Computed values

Cd6S2Se3Te (Cm), +0.8% (001) biaxial strain by MACE-MPA-0 (machine-learned potential) → atomic volume 30.1 A^3/atom
Ni3S2 (Cmcm) by SOGGA → atomic volume 11.5 A^3/atom; vs lab value: Ni3S2 (R32): volume = 13.50 Å³/atom (diffraction)
GaY3O (Pm-3m) by LDA → atomic volume 19.5 A^3/atom
SmTi2AlN (P4/mmm), at 3 GPa by PBEsol → atomic volume 16.0 A^3/atom
Pd4Fe3 (C2/m) by HSE12s → atomic volume 15.0 A^3/atom
Ti4Al2CN (P-31m), at 15 GPa by PBEsol → atomic volume 12.2 A^3/atom
LaSc4Ga5 (P4/mmm) by PBEsol → atomic volume 19.5 A^3/atom
ordered Ge0.5Sn0.5Pb2C2 (I-4) by r2SCAN+D3(BJ) → atomic volume 20.2 A^3/atom
Ti2V2CN3 (Cmmm), +3.6% uniaxial strain along [001] by r²SCAN → atomic volume 9.4 A^3/atom
GeSi2O6 (C222), +1.6% biaxial strain in the (001) plane by r²SCAN → atomic volume 14.7 A^3/atom
SnCr3 (Pm-3n) by PBEsol → atomic volume 13.3 A^3/atom
ordered Sr0.5Ca1.5Si0.5Ge0.5 (Pm) by PBEsol → atomic volume 28.2 A^3/atom
AuCuNiSr (Pm), -0.5% (100) biaxial strain by PBEsol → atomic volume 20.3 A^3/atom
NbKRb2O4 (I-42m) by vdW-DF2 → atomic volume 24.6 A^3/atom
orthorhombic Mo2C by HISS → atomic volume 12.0 A^3/atom
CuSr2Sb (Fm-3m) by r2SCANh → atomic volume 30.2 A^3/atom
Al2Cd3S5Se (R3) by PBEsol → atomic volume 24.2 A^3/atom
ordered Cd0.2Zn0.8S0.4Se0.6 (R3m), -2.4% (0001) biaxial strain by HSE06 → atomic volume 22.2 A^3/atom
cubic ZrN by PBEsol → atomic volume 11.8 A^3/atom; vs lab value: volume = 11.99 Å³/atom (diffraction)
ordered K0.25Rb0.75LiTe (P-1) by HSE06 → atomic volume 31.9 A^3/atom
HfScIr2 (P42/mmc), +1.2% uniaxial strain along [100] by CHGNet 0.3.0 (machine-learned potential) → atomic volume 17.4 A^3/atom
ZrTa2VS8 (P2/m) by r2SCAN+D3(BJ) → atomic volume 20.0 A^3/atom
ordered Sc0.4In0.4Al0.2N (R3m), 20 GPa by PBEsol → atomic volume 10.3 A^3/atom
Sc6TeS4 (C2/m) by r²SCAN → atomic volume 19.9 A^3/atom
Pd4TiSc3 (I4/mmm), +2% (001) biaxial strain by r²SCAN → atomic volume 17.7 A^3/atom
HfSi (F-43m) by MACE-MPA-0 (machine-learned potential) → atomic volume 28.1 A^3/atom; vs lab value: HfSi (Pnma): volume = 16.97 Å³/atom (diffraction)
Bi4Au3La3 (I-43d) by PBEsol → atomic volume 27.0 A^3/atom
Y2Zr2O7 (Fd-3m), +3.6% uniaxial strain along [001] by r²SCAN → atomic volume 13.4 A^3/atom
rocksalt ScN, +1.5% (110) biaxial strain by LDA → atomic volume 11.1 A^3/atom; vs lab value: unstrained ScN (Fm-3m): volume = 11.39 Å³/atom (diffraction)
GaAg3 (Pm-3m) by PBEsol → atomic volume 16.4 A^3/atom
Na5NpO6 (C2/m) by PBEsol → atomic volume 12.9 A^3/atom; vs lab value: volume = 13.07 Å³/atom (298 K, diffraction)
MnAu2Ga (Fm-3m) by r²SCAN → atomic volume 16.4 A^3/atom